First-principles data

| formula | symmetry | method | volume [Å³/atom] | experimental value |
|---|---|---|---|---|
| orthorhombic BaCsAsS4 | Pnma | r²SCAN | 30 | volume = 29.52 Å³/atom (220 K, diffraction) |
| cubic WNiBa2O6 | Fm-3m | r²SCAN | 13 | volume = 13.12 Å³/atom (diffraction) |